First-principles data

crystal  symmetry  case  experimental value  functional  remark  result
BeTe2Zn  Cm  copper on the zinc site (site 2 of 2), 1 in 8  -  HSE  -  calculated largest energy gap near the Fermi level 2.525 eV; calculated HOMO-LUMO energy gap ΔEHL 0.000 eV
CsMo3S3  P63/m  antimony on the molybdenum site, 1 in 12  -  HSE  doubtful  calculated largest energy gap near the Fermi level 0.583 eV
thortveitite-type In2Ge2O7  C2/m  Se substituting for Ge, 1 in 8  undoped In2Ge2O7 (C2/m): band gap 4.43 eV  evGW0@r²SCAN  -  calculated largest energy gap near the Fermi level 2.830 eV; calculated HOMO-LUMO energy gap ΔEHL 2.830 eV
Mn4O8Sn  C2/m  sulfur on the oxygen site (site 2 of 3), 1 in 16  -  HSE  not the ground state  calculated largest energy gap near the Fermi level 2.314 eV; calculated HOMO-LUMO energy gap ΔEHL 2.314 eV; net spin magnetization integrated over the cell 32 μB; highest spin moment of any atom 3.533 μB
Cd2HgMgS4  I-42m  beryllium on the magnesium site, 1 in 4  -  r²SCAN0  -  calculated largest energy gap near the Fermi level 3.110 eV; calculated HOMO-LUMO energy gap ΔEHL 3.110 eV
CdMgO6Sn4  Cm  neutral missing oxygen atom (next to 1 Cd, 1 Mg and 2 Sn), 36-atom cell  -  DD-PBE0  -  calculated largest energy gap near the Fermi level 1.938 eV; calculated HOMO-LUMO energy gap ΔEHL 1.938 eV
CaGa4O7  C2/c  molybdenum on the calcium site, 1 in 4  -  HSE  -  calculated largest energy gap near the Fermi level 2.436 eV; calculated HOMO-LUMO energy gap ΔEHL 1.046 eV; net spin magnetization integrated over the cell 4 μB; highest spin moment of any atom 2.603 μB
CaLa2Se4  P2/m  neutral calcium on the lanthanum site (site 1 of 2), 28-atom cell  -  HSE  doubtful: the moment doesn't fit the electron count, so bands are partly filled on this k-mesh  calculated largest energy gap near the Fermi level 1.852 eV; calculated HOMO-LUMO energy gap ΔEHL 0.000 eV; net spin magnetization integrated over the cell 0.500 μB; highest spin moment of any atom 0.139 μB
Cd3CsLiO4  Cm  neutral missing cadmium atom (site 3 of 3), 27-atom cell  -  GGA-PBEsol  -  calculated largest energy gap near the Fermi level 1.087 eV; calculated HOMO-LUMO energy gap ΔEHL 0.000 eV
Cd3S2Se2Zn  Amm2  neutral missing cadmium atom (next to 4 S and 2 Se), 32-atom cell  -  r²SCAN  doubtful: the moment doesn't fit the electron count, so bands are partly filled on this k-mesh  calculated largest energy gap near the Fermi level 0.336 eV; calculated HOMO-LUMO energy gap ΔEHL 0.000 eV
Al2AsGa4Sb5  P3m1  bismuth on the antimony site (site 3 of 5), 1 in 20  -  M06-SX  -  calculated largest energy gap near the Fermi level 0.241 eV; calculated HOMO-LUMO energy gap ΔEHL 0.241 eV
HgK2SiTe4  I-42m  indium on the mercury site, 1 in 4  -  HSE  -  calculated largest energy gap near the Fermi level 1.315 eV; calculated HOMO-LUMO energy gap ΔEHL 0.000 eV
AgSe3SrY  P21/m  neutral silver on the strontium site, 24-atom cell  -  HSE  -  calculated largest energy gap near the Fermi level 1.647 eV; calculated HOMO-LUMO energy gap ΔEHL 0.000 eV
BaZn2O3  Immm  In substituting for Zn, 5.56% In  -  GGA-PBEsol  -  calculated largest energy gap near the Fermi level 1.362 eV; calculated HOMO-LUMO energy gap ΔEHL 0.000 eV
S6Sn2Te  P-31m  -  -  rVV10  -  calculated largest energy gap near the Fermi level 0.584 eV; calculated HOMO-LUMO energy gap ΔEHL 0.584 eV
AsCuO2  -  neutral missing oxygen atom in a sheet, 32-atom cell  -  HISS  -  calculated largest energy gap near the Fermi level 3.344 eV; calculated HOMO-LUMO energy gap ΔEHL 3.344 eV
MgNiO7P2  C2  nitrogen on the oxygen site (site 1 of 4), 1 in 21  -  HSE  -  calculated largest energy gap near the Fermi level 3.023 eV; calculated HOMO-LUMO energy gap ΔEHL 2.241 eV; net spin magnetization integrated over the cell 7 μB; highest spin moment of any atom 1.776 μB
rhombohedral double perovskite Ba2BiO6Ta  -  -  Ba2BiO6Ta (R-3): band gap 3.2 eV (film, 40 nm, optical absorption)  r²SCANh  -  calculated largest energy gap near the Fermi level 3.554 eV; calculated HOMO-LUMO energy gap ΔEHL 3.554 eV
SSe6Zn7  Imm2  neutral missing zinc atom (site 2 of 4), 28-atom cell  -  HSE  doubtful: the moment doesn't fit the electron count, so bands are partly filled on this k-mesh  calculated largest energy gap near the Fermi level 1.778 eV; calculated HOMO-LUMO energy gap ΔEHL 0.000 eV; net spin magnetization integrated over the cell 1.25 μB; highest spin moment of any atom 0.250 μB
barium gallate  Cc  tin on the gallium site (site 1 of 2), 1 in 8  -  DD-r²SCANH  doubtful  calculated largest energy gap near the Fermi level 2.809 eV
FeKSSe  P2  -  -  HISS  -  calculated largest energy gap near the Fermi level 2.513 eV; calculated HOMO-LUMO energy gap ΔEHL 2.513 eV; highest spin moment of any atom 3.748 μB
tetragonal silver indium selenide  -  arsenic on the selenium site, 1 in 20  undoped AgInSe2 (chalcopyrite, I-42d): band gap 1.22 eV (300 K, optical absorption)  HSE  doubtful  calculated largest energy gap near the Fermi level 0.548 eV; calculated HOMO-LUMO energy gap ΔEHL 0.548 eV; net spin magnetization integrated over the cell 1 μB
CdS7Zn6  C2  neutral missing sulfur atom (site 1 of 4), 28-atom cell  -  HSE  -  calculated largest energy gap near the Fermi level 2.874 eV; calculated HOMO-LUMO energy gap ΔEHL 2.874 eV
strontium thiogallate  Cccm  lanthanum on the strontium site, 1 in 4  undoped SrGa2S4 (orthorhombic, Fddd): band gap 4.4 eV  HSE  -  calculated largest energy gap near the Fermi level 3.396 eV; calculated HOMO-LUMO energy gap ΔEHL 0.000 eV
Bi2MoO6  P42/mnm  Sn substituting for Bi, 25% Sn  undoped Bi2MoO6 (orthorhombic gamma (Aurivillius), Pca21): band gap 2.64 eV (powder, UV-visible diffuse reflectance)  r²SCAN+SOC  doubtful: the moment doesn't fit the electron count, so bands are partly filled on this k-mesh  calculated largest energy gap near the Fermi level 0.515 eV; calculated HOMO-LUMO energy gap ΔEHL 0.000 eV
AsBaO5Sc  C2/c  neutral missing scandium atom, 32-atom cell  -  HISS  -  calculated largest energy gap near the Fermi level 3.021 eV; calculated HOMO-LUMO energy gap ΔEHL 0.527 eV; net spin magnetization integrated over the cell 3 μB; highest spin moment of any atom 0.844 μB
BiCsSr  P4/nmm  -  -  RS-DDH  -  calculated largest energy gap near the Fermi level 1.497 eV; calculated HOMO-LUMO energy gap ΔEHL 1.497 eV
thortveitite (scandium disilicate)  C2/m  manganese on the silicon site, 1 in 6  -  RS-DDH  -  calculated largest energy gap near the Fermi level 3.952 eV; calculated HOMO-LUMO energy gap ΔEHL 3.952 eV; net spin magnetization integrated over the cell 3 μB; highest spin moment of any atom 2.750 μB
K2SnTeO6  R3  -  -  AK13  -  calculated largest energy gap near the Fermi level 3.820 eV; calculated HOMO-LUMO energy gap ΔEHL 3.820 eV
As2SSe2  C2/m  -  As2SSe2 (amorphous): optical gap 1.94 eV  HSE06+D3(BJ)  -  calculated largest energy gap near the Fermi level 1.110 eV; calculated HOMO-LUMO energy gap ΔEHL 1.110 eV
AsK2Pb2Sb  P3m1  -  -  DD-RSH-CAM  doubtful: the k-mesh, or the interpolation on it, may be too coarse  calculated largest energy gap near the Fermi level 0.577 eV; calculated HOMO-LUMO energy gap ΔEHL 0.577 eV
2H ε-gallium selenide  -  titanium on the gallium site (site 1 of 2), 1 in 16  undoped GaSe (P-6m2): band gap 2.0 eV (300 K)  HSE  doubtful  calculated largest energy gap near the Fermi level 1.362 eV